Computed values

| compound | symmetry | system | method | remark | result | experiment |
|---|---|---|---|---|---|---|
| tetragonal In2GaAlS4 | I-4 | - | TASK | - | hole effective mass (harmonic mean over directions) 0.614 m_0 | - |
| monoclinic Bi3SbSe2Te4 | Pm | (010) in-plane biaxial strain of +2% | HSE06+D3 | - | longest Se–X distance (X = first-shell neighbor) 3.164 Å | - |
| orthorhombic Rb2PdS2 | Cmc2_1 | - | vdW-DF-C09 | - | theoretical band-gap energy 1.0 eV | - |
| rhombohedral OsTlCl6 | R-3m | - | PBEsol | - | theoretical band-gap energy 0.5 eV | - |
| triclinic NaAgI6 | P-1 | - | HSE06 | - | theoretical smallest direct gap 0.877 eV; Voigt–Reuss–Hill shear modulus 2.88 GPa; isotropic Young's modulus in the Voigt–Reuss–Hill (VRH) scheme 7.32 GPa; Poisson's ratio from the Hill-averaged bulk and shear moduli 0.273; longitudinal sound speed in the polycrystalline material 1.523 km/s; polycrystalline shear wave velocity 0.851 km/s | - |
| CaGa4O7 | C2/c | - | r2SCAN | - | V/N 14 Å³ per atom | volume = 13.36 Å³/atom (diffraction) |
| orthorhombic KMn2H7 | Cmmm | - | r2SCAN | doubtful | largest local magnetic moment (spin contribution) 3.164 μ_B | - |
| orthorhombic Sr4Pt3P | Pmm2 | - | r2SCAN+rVV10 | - | V/N 26 Å³ per atom | - |
| L12 PdCu3 | - | under uniaxial strain of -1.5% in the [110] direction | HSE06 | doubtful: the k-mesh, or the interpolation on it, may be too coarse | average DOS within approximately ±0.2 eV of the Fermi level 0.253 states/eV per atom; ⟨vF⟩ 10.01 10⁵ m/s | - |
| monoclinic C2N4O4S3 | C2/c | (001) in-plane biaxial strain of -2% | r2SCAN+D3(BJ) | - | V/N 14 Å³ per atom | unstrained C2N4O4S3 (C2/c): volume = 15.61 Å³/atom (293 K, diffraction) |
| trigonal Cd3Hg2Zn3S8 | P3m1 | - | PET-MAD-S 1.6+D3(BJ) (machine-learned potential) | - | compression modulus 65 GPa | - |
| VTe2 | R3m | at 0.5 GPa | r2SCAN | - | magnetization M 0.3 Bohr magnetons per atom | - |
| monoclinic NaLiLuSbS4 | P2/m | - | HSE06 | - | theoretical smallest direct gap 2.372 eV; hole effective mass (harmonic mean over directions) 0.355 m_0 | - |
| orthorhombic CsMg3CdP3 | Pmm2 | in the unit cell of CsMg3CdAs3 | HSE06 | - | theoretical band-gap energy 2.0 eV | - |
| orthorhombic YNiS3 | Pnma | - | PBEsol | - | average DOS within approximately ±0.4 eV of the Fermi level 0.454 states/eV per atom | - |
| rhombohedral Hf2Nb2Ge3 | R-3m | - | MACE-MPA-0 (machine-learned potential) | - | V/N 19 Å³ per atom | - |
| trigonal Rb2CuNiCl6 | P-3m1 | (0001)-plane biaxial strain: +2%, cell clamped out of plane | r2SCAN | - | theoretical band-gap energy 0.0 eV | - |
| tetragonal ZnPb4Se4Te | I4mm | - | PBEsol | - | electron effective mass 0.21 m_0 | - |
| monoclinic Lu2OS2 | P2_1/c | - | SevenNet-0 (machine-learned potential) | - | Voigt–Reuss–Hill shear modulus 40.24 GPa; isotropic Young's modulus in the Voigt–Reuss–Hill (VRH) scheme 105.1 GPa; Poisson's ratio from the Hill-averaged bulk and shear moduli 0.306; longitudinal sound speed in the polycrystalline material 4.282 km/s; polycrystalline shear wave velocity 2.264 km/s; elastic Debye temperature θD 286.5 K | - |
| tetragonal Ir4AgGa3 | P4/mmm | - | PET-MAD-S 1.6 (machine-learned potential) | without LO-TO splitting | highest optical phonon frequency at Γ 238 cm-1 | - |
| triclinic Mg4CdHgS6 | P1 | in the unit cell of Mg4CdHgSe6 | r2SCAN | - | theoretical band-gap energy 2.1 eV | - |
| monoclinic C3H8ClNO4 | P2_1/c | under 1 GPa | r2SCAN+D3(BJ)-ATM | doubtful | hole effective mass (harmonic mean over directions) 4.635 m_0 | - |
| D019 Mn3Ge | - | under uniaxial strain of +1.5% in the [0001] direction | LDA+SOC | - | magnetization M 1.5 Bohr magnetons per atom | unstrained Mn3Ge (D0_22, I4/mmm): saturation moment per atom = 0.23 μB (298 K, composition Mn3.4Ge) |
| triclinic W6Mo3Cr3C7N5 | P1 | (001)-plane biaxial strain: +1%, cell clamped out of plane | r2SCAN | - | average DOS within approximately ±0.4 eV of the Fermi level 0.336 states/eV per atom; elastic strain energy 5.076 meV/atom; mean in-plane stress σ∥ (positive = tensile) 8.121 GPa | - |